r2SCAN+rVV10 run on CsTaO2F2 (space group P4/mmm) finished: volume per atom = 16.7 Å^3/atom
GGA-PBE run on LuSF (space group P-3m1) finished: volume per atom = 18.8 Å^3/atom [measured: LuSF (R-3m): volume = 18.72 Å³/atom (diffraction)]
r2SCAN+rVV10 run on RbPbBr3 (space group Pnma) finished: volume per atom = 36.7 Å^3/atom
r2SCAN+rVV10 run on Tl₂SiO₃ (space group C2/m) finished: volume per atom = 17.6 Å^3/atom
r2SCAN+rVV10 run on Cs2CrI4 (space group P4/mmm) finished: volume per atom = 50.3 Å^3/atom
GGA-PBE run on Ca2Pt9Cu2B4 (space group P6/mmm) finished: volume per atom = 16.3 Å^3/atom
HSE06 run on Li5AlO4 (space group Pmmn) finished: volume per atom = 9.2 Å^3/atom [measured: volume = 9.35 Å³/atom (diffraction)]
r²SCAN run on HfZr4Sb4 (space group Cmcm) finished: volume per atom = 22.1 Å^3/atom